Simulation summary

Q: What does HSE06 hybrid DFT give for monoclinic Ag$_{3}$InF$_{7}$ (space group Cm)?
A: The calculated bandgap energy is 0.46 eV.

Q: What does GW (G₀W₀@r²SCAN) give for KSn3As3 (space group Pnma) (start: r²SCAN)?
A: The calculated bandgap energy is 0.99 eV.

Task: estimate the r2SCAN meta-GGA result for rhombohedral Ca$_{2}$AsI (space group R$\bar{3}$m).
Answer: calculated bandgap energy 1.88 eV

Task: estimate the r2SCAN meta-GGA result for cubic Co$_{5}$O$_{8}$ (space group F$\bar{4}$3m).
Answer: calculated bandgap energy 0.00 eV

Q: What does r2SCAN meta-GGA give for tetragonal Ag$_{2}$MgGeTe$_{4}$ (space group I$\bar{4}$2m)?
A: The calculated bandgap energy is 0.32 eV.

Q: What does HSE06 hybrid DFT give for trigonal ZrTeS (space group P3m1) (remark: without spin-orbit coupling)?
A: The calculated bandgap energy is 0.28 eV.

Q: What does r²SCAN+rVV10 give for PbSi7 (space group P-43m)?
A: The calculated bandgap energy is 0.00 eV.

Task: estimate the evGW0 result for zinc blende Ge$_{0.5}$Si$_{0.5}$.
Answer: calculated bandgap energy 1.29 eV
When Ge0.5Si0.5 (alloy, amorphous) is measured, the optical gap is 1.43 eV (film, hydrogenated a-Si,Ge:H, about 50 at.% Ge, magnetron sputtered, Tauc plot).

Q: What does HSE06 hybrid DFT give for monoclinic La$_{11}$Y$_{12}$SbO$_{24}$(O$_{2}$)$_{12}$ (space group Cm)?
A: The calculated bandgap energy is 4.50 eV.

Q: What does HSE06 hybrid DFT give for orthorhombic Bi$_{3}$Se$_{2}$Br (space group Cmmm)?
A: The calculated bandgap energy is 0.00 eV.

Q: What does HSE06 hybrid DFT give for Zn3Ni36MnO40 (space group P-1)?
A: The calculated bandgap energy is 3.57 eV.

Task: estimate the HSE06 hybrid DFT result for triclinic (C$_{5}$H$_{9}$N$_{4}$)(CH$_{3}$O$_{3}$S)·H$_{2}$O (space group P$\bar{1}$).
Answer: calculated bandgap energy 4.57 eV

Task: estimate the HSE06 hybrid DFT result for orthorhombic BaLu$_{2}$O$_{4}$ (space group Pnma).
Answer: calculated bandgap energy 4.71 eV

Q: What does DD-r²SCANH with spin-orbit coupling give for orthorhombic BaBiO(BO$_{3}$) (space group Pnma)?
A: The calculated bandgap energy is 5.81 eV.

Task: estimate the HSE06 hybrid DFT result for Y2MnSbO7 (space group Imma).
Answer: calculated bandgap energy 2.07 eV

Q: What does HSE06 hybrid DFT give for tetragonal AgCuCdSiS$_{4}$ (space group I$\bar{4}$)?
A: The calculated bandgap energy is 2.15 eV.

Task: estimate the DD-r²SCANH with spin-orbit coupling result for β-lutetium orthoborate.
Answer: calculated bandgap energy 8.61 eV

Q: What does r2SCAN meta-GGA give for monoclinic PdSiSe$_{3}$ (space group C2/m)?
A: The calculated bandgap energy is 1.33 eV.

Q: What does G0W0 with spin-orbit coupling give for orthorhombic Al$_{5}$As$_{3}$Se$_{3}$ (space group Pmm2)?
A: The calculated bandgap energy is 2.65 eV.

Q: What does r²SCAN+rVV10 give for trigonal calcium magnesium nitride (space group P$\bar{3}$m1)?
A: The calculated bandgap energy is 2.77 eV.
Experiment gives CaMg2N2 (P-3m1) a band gap of 3.2 eV (trigonal P-3m1, powder, 300 K, diffuse reflectance).

Task: estimate the HSE06 hybrid DFT result for monoclinic Sn$_{4}$SI$_{6}$ (space group C2/m).
Answer: calculated bandgap energy 1.75 eV

Q: What does DD-r²SCANH give for tetragonal BaNd$_{2}$ZnO$_{5}$ (space group I4/mcm) (remark: 4f levels left out)?
A: The calculated bandgap energy is 5.39 eV.

Q: What does vdW-DF-cx give for trigonal BaCa$_{17}$Ga$_{18}$Se$_{18}$S$_{27}$ (space group P3m1)?
A: The calculated bandgap energy is 0.74 eV.

Task: estimate the r2SCAN meta-GGA result for tetragonal Cr$_{4}$Al (space group I4/m).
Answer: calculated bandgap energy 0.26 eV